Simulation summary

formula; space group; case; method; remark; result; measured
ordered Ga0.75Al0.25As0.25P0.5Sb0.25; Amm2; -; PBEsol; doubtful; directional harmonic mean hole mass ⟨1/mh*⟩⁻¹ 0.289 mₑ; -
TaWCo6; P-6m2; -; EAM (force field); -; cell volume per atom 12.2 Å³ per atom; -
ordered W0.5Mo0.5P1.5Sb0.5; Cm; -; WC; -; mean density of states in a window of roughly ±0.2 eV centred on EF 0.184 states/eV per atom; -
C2Hf2N3Nb3; Imm2; -; WC; doubtful: it includes the strain energy of another functional's geometry; ΔEf -1.19 eV/atom; -
lead(II) chloride; P42/mnm; on the lattice of CaCl2; HSE06@PBE; -; computed band gap 3.30 eV; PbCl2 (Pnma): band gap 4.86 eV (probably a direct gap, at an unstated temperature, from optical spectra, on microcrystals embedded in NaCl)
β-cobalt; -; -; WC+SOC; doubtful; mean density of states in a window of roughly ±0.4 eV centred on EF 2.295 states/eV per atom; -
cubic perovskite barium ruthenate; Pm-3m; -; r2SCAN; -; DOS spin polarization near EF -54.23 %; -
CuGe2O6Pb3; P4mm; -; LDA+U; doubtful; "mean density of states in a window of roughly ±0.4 eV centred on EF 0.137 states/eV per atom; DOS spin polarization near EF -10.90 %"; -
Cd2HgS3; P3m1; +1% biaxial strain in the (0001) plane; PET-OMAD-S (machine-learned potential); -; "energy relative to the unstrained structure 1.427 meV atom⁻¹; mean in-plane stress σ∥ (positive = tensile) 0.931 GPa"; -
molybdenum ditelluride; -; sheet, -1% biaxial strain in its plane; HSE06; -; computed band gap 1.68 eV; -
ordered Hf0.5Zr0.5O2; I41/a; -0.8% uniaxial strain along [001]; PBE; -; average transverse strain 0.079 %; -
Sc2LuAlO6; R3; -; PBE; -; cell volume per atom 11.5 Å³ per atom; -
ordered WS1.5Se0.5; P3m1; -; revTPSS; doubtful: it includes the strain energy of another functional's geometry; ΔEf -0.75 eV/atom; -
AlCo2Ir; P4/mmm; -; SevenNet-0 (machine-learned potential); doubtful: it relaxed to a cell whose proportions differ from the given one's by over 8%; cell volume per atom 12.3 Å³ per atom; -
Co3Al4; C2/m; -; PBE; doubtful: it includes the strain energy of another functional's geometry; ΔEf -0.21 eV/atom; -
HgLi3; Fm-3m; -; PBE+D3(BJ); -; cell volume per atom 16.1 Å³ per atom; volume 17.65 Å³/atom (diffraction)
ordered LiTa0.5Nb0.5Se3; R-3; -; SevenNet-l3i5 (machine-learned potential); without LO-TO splitting; highest Γ-point phonon frequency 295 cm-1; -
corundum-type vanadium(III) oxide; R-3c; -; MACE-MPA-0 (machine-learned potential); -; cell volume per atom 10.7 Å³ per atom; volume 9.86 Å³/atom (diffraction)
trigonal lithium hexafluorozirconate; -; -1% biaxial strain in the (0001) plane; PBEsol; -; "lattice constant a 4.923 angstrom; unit-cell edge length c 4.672 angstrom; density 3.710 g/cc; average nearest-neighbor distance 2.007 angstrom; smallest first-neighbour distance of fluorine 2.005 angstrom; longest F–X distance (X = first-shell neighbor) 2.017 angstrom"; unstrained Li2ZrF6 (P-31m): a = 4.97, c = 4.66 Å
AuVO2; R-3m; spins ferromagnetic; PBE+D3(BJ); -; total magnetic moment per atom 0.25 μB/atom; -
Al5CuMo2; P4/mmm; -; PBEsol; doubtful: it includes the strain energy of another functional's geometry; ΔEf -0.26 eV/atom; -
TiRh; P4/mmm; -1% biaxial strain in the (110) plane; revTPSS; -; "mean density of states in a window of roughly ±0.2 eV centred on EF 1.190 states/eV per atom; average vF 3.661 10⁵ m/s; energy relative to the unstrained structure 2.641 meV atom⁻¹; mean in-plane stress σ∥ (positive = tensile) -2.630 GPa"; -
WMoReS6; -; sheet, -2.4% uniaxial strain in its plane, at right angles to a shortest lattice vector; r2SCAN; -; work function φ 4.08 eV; -
SnSSe; -; sheet; PBEsol; doubtful; VBM depth below vacuum 5.89 eV; -
LuO7ScSi2; C2; +3.6% shear strain between [010] and [001]; r2SCAN; -; "energy relative to the unstrained structure 3.825 meV atom⁻¹; τ_shear 2.842 GPa"; -
InGaPSb; Pmm2; +2.4% biaxial strain in the (100) plane; SevenNet-l3i5+D3(BJ) (machine-learned potential); without LO-TO splitting; highest Γ-point phonon frequency 328 cm-1; -
Ag2In2Sn; Cm; -1% biaxial strain in the (100) plane; PBEsol; -; "longest In–X distance (X = first-shell neighbor) 3.595 angstrom; strain along the (100) plane normal 2.026 %"; -
AlN5Sc3Y; R3m; -; r2SCAN; -; cell volume per atom 11.4 Å³ per atom; -
WMo3S8; P-6m2; -; PBE0@PBE; -; computed minimum direct band gap 2.943 eV; -
Mg2N2Sr; P4mm; -1% uniaxial strain along [100]; B3LYP; -; computed minimum direct band gap 2.884 eV; -
Al5Mo3; Pmmm; -; MACE-MPA-0 (machine-learned potential); doubtful: it relaxed to a cell whose proportions differ from the given one's by over 8%; ΔEf -0.14 eV/atom; -
KLaRu2Se6; P4/mmm; -; WC; doubtful: it includes the strain energy of another functional's geometry; ΔEf -0.60 eV/atom; -